Simulation summary

We ran DFT (r2SCAN) on Ti9O17 (#63) (remark: the magnetic order is undecided) and found that its maximum atomic magnetic moment μ_max is 0.47 μ_B, its μ_0M_s is 0.00 T, its Fermi-level spin polarization magnitude is 0.00 % and its energy of the lowest non-ferromagnetic order relative to the ferromagnetic state is -1 meV per magnetic atom.

When Cs3Gd2I9 (#194) is calculated with PBEsol ΔSCF, scaled to measurement, the estimated lowest 4f→5d absorption energy of Ce³⁺ is 3.06 eV.

We ran r²SCAN+rVV10 on RbSnGeSiP3 (Cmc21) and found that its computed band-gap energy is 1.48 eV.

We ran DFT (r2SCAN) on Ag5Ga6O12 (#82) (remark: the magnetic order is undecided) and found that its total magnetic moment per atom is 0.04 Bohr magnetons per atom.

When silver tantalate (#62) is calculated with DFT (r2SCAN), the atomic volume is 12.1 Å3/atom. Experimentally, AgTaO3 (R3c) has a volume of 12.10 Å³/atom (diffraction).

We ran HSEsol on MgHfF6 (#225) and found that its total magnetic moment per atom is 0.00 Bohr magnetons per atom.

When Ni3Ge2 (#62) is calculated with DFT (r2SCAN), the ρ_calc is 8.54 g/cm3, the E_compound − E_competing phases is -2 meV/atom, the cohesive energy is 4.61 eV per atom and the density of states at the Fermi energy is 0.56 per eV per atom.

When the (001) surface of YAlO3 (C2/c) is calculated with HSE06, as a correction to r²SCAN, the depth of the HSE06 conduction band minimum below the vacuum level is 0.78 eV and the ionisation energy calculated with HSE06 is 7.84 eV.

When a (0001)-oriented surface of HfNi3Cu2 (#160) (slab: large) is calculated with DFT (r2SCAN), the hydrogen adsorption energy calculated with the r²SCAN functional is -0.87 eV, the nitrogen adsorption energy calculated with the r²SCAN functional is -0.87 eV and the E_ads(H) − E_ads(N) (r2SCAN) is 0.00 eV.

We ran hybrid DFT (HSE06) on LiCa7La16Sn8O48 (#2) and found that its ρ_calc is 6.16 g/cm3.

When praseodymium cuprate (#64) is calculated with hybrid DFT (HSE06) (remark: 4f levels left out), the computed smallest direct band-gap energy Eg,dir is 3.53 eV.

When SnSb2O6(OH)2 (#12) (scheme: MBD-FI, parts: layers) is calculated with HSE06+TS (on r²SCAN+rVV10's structures), the exfoliation energy per unit area (HSE06+TS-vdW) is 61.2 meV/Å².